Computed values

| Compound | Space group | System | Theory | Remark | Result | measured |
|---|---|---|---|---|---|---|
| NbB4 | Immm | keeping the CrB4 lattice | MS-PBEl | - | near-Fermi-level density of states (DOS, window half-width ≈ 0.2 eV) 0.240 states/eV per atom | - |
| NbSi | Cmcm | - | rSCAN | - | near-Fermi-level density of states (DOS, window half-width ≈ 0.2 eV) 0.512 states/eV per atom; average vF 5.434 10⁵ m/s | - |
| MgCd2Sb2 | P-3m1 | on the lattice of MgCd2As2 | r2SCAN+rVV10 | - | near-Fermi-level density of states (DOS, window half-width ≈ 0.2 eV) 0.136 states/eV per atom | - |
| Mo4Ta | R-3m | - | SCAN | - | near-Fermi-level density of states (DOS, window half-width ≈ 0.2 eV) 0.451 states/eV per atom | - |
| Pt7CoGe2 | Cm | - | r2SCAN+rVV10 | doubtful | near-Fermi-level density of states (DOS, window half-width ≈ 0.2 eV) 0.481 states/eV per atom | - |
| Ga2Ba | Fd-3m | - | r2SCAN | - | near-Fermi-level density of states (DOS, window half-width ≈ 0.2 eV) 0.542 states/eV per atom; Drude ħω_p (rms average over x, y and z) 5.440 eV; orientation-averaged ρλ product 12.71 10⁻¹⁶ Ω m² | - |
| Lu5N4 | R-3m | keeping the Sc5N4 lattice | r2SCAN+D3(BJ) | - | near-Fermi-level density of states (DOS, window half-width ≈ 0.2 eV) 0.271 states/eV per atom | - |
| TaSb4 | C2/c | keeping the VSb4 lattice | LDA | - | near-Fermi-level density of states (DOS, window half-width ≈ 0.2 eV) 0.451 states/eV per atom | - |
| PtZr4Ge | I422 | - | LDA | - | near-Fermi-level density of states (DOS, window half-width ≈ 0.2 eV) 0.993 states/eV per atom | - |
| Al5MoTi2 | Pmm2 | - | rev-vdW-DF2 | - | near-Fermi-level density of states (DOS, window half-width ≈ 0.2 eV) 0.590 states/eV per atom | - |
| Ga2La3 | I4/mmm | - | HSE06 | - | near-Fermi-level density of states (DOS, window half-width ≈ 0.2 eV) 0.950 states/eV per atom | - |
| bcc Mo | - | under biaxial strain of +1.6% in the (110) plane | PBEsol | - | near-Fermi-level density of states (DOS, window half-width ≈ 0.2 eV) 0.634 states/eV per atom; average vF 7.778 10⁵ m/s; Drude ħω_p (rms average over x, y and z) 8.634 eV; orientation-averaged ρλ product 5.998 10⁻¹⁶ Ω m²; energy difference ΔE with respect to the unstrained lattice 11.48 meV/atom; average in-plane stress (σxx + σyy)/2 (tensile > 0) 7.020 GPa | Mo (Im-3m): product of resistivity and mean free path 7.7 10⁻¹⁶ Ω m² (film, 295 K, by Fuchs' model, Fuchs-Sondheimer fit of resistivity against thickness); unstrained Mo (Im-3m): plasma energy 5.78 eV (from infrared Drude fit, optical) |
| PtRh | Pm-3m | - | LDA | - | near-Fermi-level density of states (DOS, window half-width ≈ 0.2 eV) 1.598 states/eV per atom; average vF 3.502 10⁵ m/s; Drude ħω_p (rms average over x, y and z) 7.894 eV; orientation-averaged ρλ product 4.697 10⁻¹⁶ Ω m² | - |
| Ti2TaSiC4 | P3m1 | ε_[0001] = -0.8%, uniaxial | revTPSS | - | near-Fermi-level density of states (DOS, window half-width ≈ 0.2 eV) 0.270 states/eV per atom | - |
| CuIrMg2N2 | Pmmm | - | PBEsol | - | near-Fermi-level density of states (DOS, window half-width ≈ 0.2 eV) 0.304 states/eV per atom | - |
| MoSe2 | Pnnm | - | r2SCAN | - | near-Fermi-level density of states (DOS, window half-width ≈ 0.2 eV) 0.436 states/eV per atom; Drude ħω_p (rms average over x, y and z) 2.411 eV; orientation-averaged ρλ product 31.30 10⁻¹⁶ Ω m² | - |